First-principles data

In experiments on Ga2Sn2S5 (Pna21), a = 12.41, b = 6.22, c = 10.88 Å (diffraction, on the paper's own axes). Calculations on Ga2Sn2S5 (Pna21) with optB88-vdW yield a lattice constant a of 12.556 Å, a lattice constant b of 6.295 Å and a lattice constant c of 10.988 Å.
Experimentally, Mn2Mo3O8 (P63mc) has a = 5.798, c = 10.271 Å (single crystal, 300 K, single-crystal X-ray diffraction). With HSE06, we obtain for Mn$_2$Mo$_3$O$_8$ (P6$_3$mc) a lattice constant a of 5.760 Å and a lattice constant c of 10.323 Å.
Experiment gives PbF2 (Fm-3m) a = 5.94 Å (β, fluorite). Calculations on fluorite-type PbF$_2$ with r²SCAN0 yield a lattice constant a of 5.903 Å.
In experiments on Ca2Ge (Pnma), a = 7.734, b = 4.834, c = 9.069 Å (diffraction, on the paper's own axes). With optB88-vdW, we obtain for Ca2Ge (Pnma) a lattice constant a of 7.576 Å, a lattice constant b of 4.817 Å and a lattice constant c of 8.970 Å.
In the lab, AgSbO3 (Fd-3m) shows a = 10.27 Å (powder X-ray diffraction). Calculations on defect pyrochlore AgSbO$_3$ with BLYP yield a lattice constant a of 10.552 Å.
Calculations on K2Si2O5 (Cc) with vdW-DF-cx yield a lattice constant a of 16.304 Å, a lattice constant b of 11.302 Å, a lattice constant c of 9.938 Å and a cell angle β of 115.75 degrees.
Measurements on YTaO4 (P2/c) find a = 5.11, c = 5.292 Å (XRD, on the paper's own axes). Calculations on M'-YTaO$_4$ with HSEsol yield a lattice constant a of 5.081 Å, a lattice constant b of 5.397 Å, a lattice constant c of 5.258 Å and a cell angle β of 96.59 degrees.
Calculations on LiYbW$_2$O$_8$ (P2/c) with r²SCAN+rVV10 yield a lattice constant a of 4.953 Å, a lattice constant b of 5.796 Å, a lattice constant c of 10.785 Å and a cell angle β of 114.47 degrees.
Experiment gives TlBiS2 (R-3m) a = 4.104, c = 21.872 Å (295 K, diffraction). With revTPSS, we obtain for TlBiS$_2$ (R-3m) a lattice constant a of 4.103 Å and a lattice constant c of 22.290 Å.
When RbSb (P212121) is measured, a = 7.197, b = 7.315, c = 12.815 Å (diffraction, on the paper's own axes). Calculations on RbSb (P2$_1$2$_1$2$_1$) with vdW-DF2 yield a lattice constant a of 7.446 Å, a lattice constant b of 7.582 Å and a lattice constant c of 13.156 Å.
In experiments on HoN (Fm-3m), a = 4.875 Å (NaCl type). With LDA, we obtain for rock-salt HoN a lattice constant a of 4.778 Å.
Experiment gives PdPb2 (I4/mcm) a = 6.849, c = 5.833 Å (CuAl2 type, X-ray diffraction). With HSE06, we obtain for PdPb$_2$ (I4/mcm) a lattice constant a of 6.861 Å and a lattice constant c of 5.986 Å.
Experimentally, KH (Fm-3m) has a = 5.71 Å (powder, 300 K). With MS2, we obtain for B1 KH a lattice constant a of 5.652 Å.
Experimentally, CoB (Pnma) has a = 5.247, b = 3.045, c = 3.954 Å (Guinier powder XRD, on the paper's own axes). With PBE+D3, we obtain for CoB (Pnma) a lattice constant a of 5.106 Å, a lattice constant b of 3.040 Å and a lattice constant c of 3.888 Å.
Experimentally, GaS (P63/mmc) has a = 3.59, c = 15.49 Å (hexagonal, layered). With BLYP, we obtain for β-GaS (remark: it relaxed far from the starting structure) a lattice constant a of 3.721 Å and a lattice constant c of 25.273 Å.
Experiment gives PbBi2S4 (Pnma) a = 11.742, b = 4.081, c = 14.522 Å (diffraction, on the paper's own axes). With r²SCANh, we obtain for galenobismutite (PbBi$_2$S$_4$) (remark: it relaxed far from the starting structure) a lattice constant a of 12.209 Å, a lattice constant b of 4.044 Å and a lattice constant c of 14.743 Å.
Experiment gives CaFeSi2O6 (C2/c) a = 9.851, b = 9.021, c = 5.252 Å (powder XRD, on the paper's own axes). With BLYP, we obtain for CaFeSi$_2$O$_6$ (C2/c) a lattice constant a of 10.118 Å, a lattice constant b of 9.088 Å, a lattice constant c of 5.318 Å and a cell angle β of 104.60 degrees.
Experimentally, Ba2ZrS4 (I4/mmm) has a = 4.854, c = 15.911 Å (single crystal, 100 K, single-crystal X-ray diffraction). Calculations on Ruddlesden-Popper Ba$_2$ZrS$_4$ with PBE+D3 yield a lattice constant a of 4.941 Å and a lattice constant c of 15.659 Å.
Measurements on SnS (Pnma) find a = 11.188, b = 3.977, c = 4.318 Å (295 K, powder XRD, on the paper's own axes). Calculations on herzenbergite (SnS) with BLYP yield a lattice constant a of 13.112 Å, a lattice constant b of 4.058 Å and a lattice constant c of 4.925 Å.
In experiments on CoSb3 (Im-3), a = 9.039 Å (skutterudite, 298 K). Calculations on CoSb3 (Im-3) with r²SCAN-L yield a lattice constant a of 9.111 Å.
With optB86b-vdW, we obtain for full-Heusler Ru$_2$TiSn a lattice constant a of 6.254 Å.
In the lab, TiPd (Pmma) shows a = 4.56 Å (powder, X-ray diffraction, on the paper's own axes). With r²SCAN, we obtain for B19 TiPd (Pmma) a lattice constant a of 4.504 Å, a lattice constant b of 2.840 Å and a lattice constant c of 4.856 Å.
When KY(TeO3)2 (Pnma) is measured, a = 13.563, b = 5.991, c = 8.56 Å (298 K, diffraction, on the paper's own axes). With revPBE, we obtain for KY(TeO$_3$)$_2$ (Pnma) a lattice constant a of 14.233 Å, a lattice constant b of 6.097 Å and a lattice constant c of 9.235 Å.
In experiments on KBr (Fm-3m), a = 6.58 Å (rock-salt, powder X-ray diffraction). With GGA-PBEsol, we obtain for NaCl-type KBr a lattice constant a of 6.551 Å.
In the lab, MgV2O6 (C2/m) shows a = 9.296, b = 3.5, c = 6.741 Å (monoclinic brannerite-type, powder XRD, on the paper's own axes). With rVV10, we obtain for brannerite-type MgV2O6 (C2/m) a lattice constant a of 9.472 Å, a lattice constant b of 3.456 Å, a lattice constant c of 6.858 Å and a cell angle β of 112.24 degrees.
In experiments on YAl3 (P63/mmc), a = 6.276, c = 4.582 Å (Ni3Sn type, single crystal, X-ray diffraction). With B3LYP, we obtain for D019 YAl3 (P63/mmc) a lattice constant a of 6.343 Å and a lattice constant c of 4.650 Å.
Experimentally, Cs2HgSn3Se8 (P212121) has a = 7.92, b = 12.666, c = 18.538 Å (293 K, diffraction, on the paper's own axes). With revPBE+D3, we obtain for Cs$_2$HgSn$_3$Se$_8$ (P2$_1$2$_1$2$_1$) a lattice constant a of 7.926 Å, a lattice constant b of 12.472 Å and a lattice constant c of 18.501 Å.
Experimentally, Li2ZrF6 (P-31m) has a = 4.97, c = 4.66 Å. Calculations on Li$_2$ZrF$_6$ (P-31m) with HSE06 yield a lattice constant a of 4.988 Å and a lattice constant c of 4.661 Å.
Experiment gives CeAl2 (Fd-3m) a = 8.06 Å (C15 (Cu2Mg type), diffraction). With HSEsol, we obtain for CeAl$_2$ (Fd-3m) a lattice constant a of 8.017 Å.
Experimentally, MgAl2O4 (Fd-3m) has a = 8.084 Å (spinel, powder). Calculations on MgAl2O4 spinel (Fd-3m) with optB86b-vdW yield a lattice constant a of 8.129 Å.
Experiment gives TiB (Pnma) a = 6.14, b = 3.06, c = 4.57 Å (polycrystal, Debye-Scherrer X-ray powder diffraction, on the paper's own axes). With BEEF-vdW, we obtain for FeB-type TiB a lattice constant a of 6.108 Å, a lattice constant b of 3.051 Å and a lattice constant c of 4.559 Å.
As measured, V3Ge (Pm-3n) has a = 4.759 Å (β-W type). Calculations on A15 V$_3$Ge (Pm-3n) with HSEsol yield a lattice constant a of 4.699 Å.